Computed values

| Formula | Symmetry | Case | Functional | Result | lab value |
|---|---|---|---|---|---|
| MgO | No. 225 | on the r2SCAN structure | r2SCAN with independent particles and HSE06's gap, at long wavelengths | refractive index n 1.68; optical birefringence 0.000 | refractive index 1.73 (periclase, single crystal, visible) |
| cubic perovskite TlMnCl3 | - | - | r2SCAN+D4 | a-axis lattice constant 4.978 Å | a = 5.02 Å (G0, cubic perovskite, 330 K) |
| zinc-blende ZnS | - | - | PBE0 | a-axis lattice constant 5.421 Å | a = 5.409 Å (zincblende, pure end member of linear composition fit) |
| SiI4 | No. 205 | - | optB86b-vdW | volume per atom 41.1 A^3/atom | volume 42.98 Å³/atom (diffraction) |
| X2 phase Y2SiO5 | - | - | HSE06+D3 | a-axis lattice constant 14.318 Å; b-axis lattice constant 6.670 Å; unit-cell parameter c 10.318 Å; beta 122.20 degrees | a = 14.406, b = 6.728, c = 10.421 Å (diffraction, on the paper's own axes) |
| α-VIr | Cmmm | - | PBE0 | volume per atom 13.6 A^3/atom | volume 13.67 Å³/atom (diffraction) |
| FeSi-type OsSi | - | - | PBE+D3 | calculated bandgap 0.51 eV | band gap 0.34 eV (cubic) |
| V6O13 | No. 12 | - | PBE+D3 | K0 173 GPa | - |